Simulation summary

[PET-OMat-S (machine-learned potential)] trigonal RuRhCo2 in P3m1, no. 156, -1.5% biaxial strain in the (0001) plane: E(ε) − E(0) = 8.535 meV/atom, mean in-plane stress (negative in compression) = -7.486 GPa
[SevenNet-l3i5 (machine-learned potential)] cubic Na2InAl in F-43m, no. 216 (remark: without LO-TO splitting): highest-frequency Γ mode without LO–TO splitting = 199 cm⁻¹
[DFT-PBEsol] monoclinic In3AlN4 in C2/m, no. 12, -1% uniaxial strain along [001]: lattice constant a = 10.12 angstrom, b = 4.564 angstrom, cell parameter along the c axis = 8.935 angstrom, crystal density = 7.686 g/cm3, avg. NN distance rNN = 2.147 angstrom, minimum first-shell distance around Al = 2.045 angstrom
[PW91] tetragonal Ba2MnMoO6 in P4/mmm, no. 123 (remark: doubtful: it includes the strain energy of another functional's geometry): ΔEf = -2.5 eV atom⁻¹
[DFT (LDA)] trigonal Cd2Sb2Te5 in P-3m1, no. 164, +2.25% uniaxial strain along [11-20], other dimensions held: calculated E_gap = 0.0 eV
[hybrid DFT (HSE06)] YAlS3 in P63/mmc, at 2.5 GPa: calculated Eg^dir = 2.115 eV
[DFT-PBE] orthorhombic WMo2 in Fmmm, no. 69, +2% biaxial strain in the (100) plane, other dimensions held: avg. NN distance rNN = 2.781 angstrom, minimum first-shell distance around Mo = 2.781 angstrom, maximum first-shell bond length around molybdenum = 2.785 angstrom
[DFT-PBEsol] orthorhombic BaSrZr2O6 in Pmm2, no. 25: mean atomic volume = 14 Å³/atom
[DFT-PBE] NaLiNi2O4 in C2/m, +1% biaxial strain in the (001) plane: magnetic moment per atom = 0.2 Bohr magnetons per atom
[AM05] cubic SiGe7 in P-43m, no. 215, +2% biaxial strain in the (110) plane (remark: without LO-TO splitting): highest-frequency Γ mode without LO–TO splitting = 366 cm⁻¹
[hybrid DFT (HSE06)] CaHgSnSe3 in P-6, on the lattice of CaHgGeSe3: calculated E_gap = 0.7 eV
[DFT-PBEsol] CuSnO2, sheet, -1.5% biaxial strain in its plane (remark: doubtful): electron work function = 4.9 eV
[GLLB-SC] PbMgSeTe in P3m1: harmonic mean of the directional hole effective masses = 0.542 mₑ
[DFT (r2SCAN)] cubic LiZn in Pm-3m, no. 221: density of states N(E) averaged over approximately EF ± 0.2 eV = 0.284 states/eV per atom, Fermi velocity averaged over the Fermi surface = 11.80 10⁵ m/s
[PET-MAD-S 1.6+D3(BJ) (machine-learned potential)] trigonal CdMg3S3Te in P3m1, no. 156, +1% biaxial strain in the (0001) plane: mean atomic volume = 26 Å³/atom
[DFT-PBE] rhombohedral Al4C3 in R-3m, -1.6% biaxial strain in the (0001) plane: calculated E_gap = 1.3 eV [measured: unstrained Al4C3 (R-3m): band gap = 2.3 eV (single crystal, optical absorption)]
[DFT-PBEsol] tetragonal GaAlN2 in P-4m2, no. 115 (remark: without LO-TO splitting): highest-frequency Γ mode without LO–TO splitting = 767 cm⁻¹
[hybrid DFT (HSE06)] MoTe2, 2D slab, +1% biaxial strain in its plane: calculated E_gap = 1.7 eV
[TPSS] hexagonal BaPtSn in P-6m2, no. 187: mean atomic volume = 30 Å³/atom
[DFT (r2SCAN)] β1-Cu3Al in Fm-3m: crystal density = 7.470 g/cm3, avg. NN distance rNN = 2.505 angstrom, lattice constant a = 5.784 angstrom, shortest interatomic distance involving Cu = 2.505 angstrom [measured: a = 5.84 Å (β1, unstable phase, about 300 C)]
[DFT (r2SCAN)] hexagonal MnFeAs in P-62m, no. 189: lattice constant a = 6.393 angstrom, cell parameter along the c axis = 3.332 angstrom, crystal density = 7.844 g/cm3, avg. NN distance rNN = 2.429 angstrom [measured: a = 6.263, c = 3.544 Å (diffraction)]
[MACE-MPA-0 (machine-learned potential)] trigonal In2GaAs2Sb in P-3m1, no. 164, -2.4% biaxial strain in the (0001) plane: softest optical mode frequency at q = 0 (negative if unstable) = 52.83 cm⁻¹
[DFT-PBEsol] orthorhombic Cu12Sn3Sb in Pmm2, no. 25: density of states N(E) averaged over approximately EF ± 0.4 eV = 0.241 states/eV per atom
[DFT-PBEsol] rutile TiO2 in P42/mnm (remark: doubtful): softest optical mode frequency at q = 0 (negative if unstable) = 83.65 cm⁻¹
[SevenNet-l3i5 (machine-learned potential)] orthorhombic TiMnO4 in Cmmm, no. 65: mean atomic volume = 10 Å³/atom
[PET-OMat-S (machine-learned potential)] tetragonal CdHgS2 in P-4m2, no. 115 (remark: without LO-TO splitting): highest-frequency Γ mode without LO–TO splitting = 263 cm⁻¹
[PET-MAD-S 1.6+D3(BJ) (machine-learned potential)] rhombohedral CuInS2 in R3m, no. 160: ΔE relative to I-42d = 64.95 meV/atom
[DFT-PBEsol] cubic Ti4C3N in Pm-3m, no. 221, +1.6% biaxial strain in the (001) plane, other dimensions held: avg. NN distance rNN = 2.135 angstrom, minimum first-shell distance around N = 2.135 angstrom, maximum first-shell bond length around nitrogen = 2.170 angstrom
[MACE-MPA-0+D3(BJ) (machine-learned potential)] CdCl2-type MgCl2, -1.2% biaxial strain in the (0001) plane: E(ε) − E(0) = 1.979 meV/atom, mean in-plane stress (negative in compression) = -1.226 GPa
[DFT-PBE] Ca2PI in R-3m, +2.4% uniaxial strain along [11-20]: mean lateral strain ε_lat = -0.555 %
[PBE+U] trigonal Ag5BiMnO6 in P-31c, no. 163: mean atomic volume = 14 Å³/atom
[DFT-PBE] WReO6 in P4/mmm, +1.2% shear strain between [001] and [100]: avg. NN distance rNN = 1.899 angstrom, minimum first-shell distance around O = 1.887 angstrom, maximum first-shell bond length around oxygen = 1.929 angstrom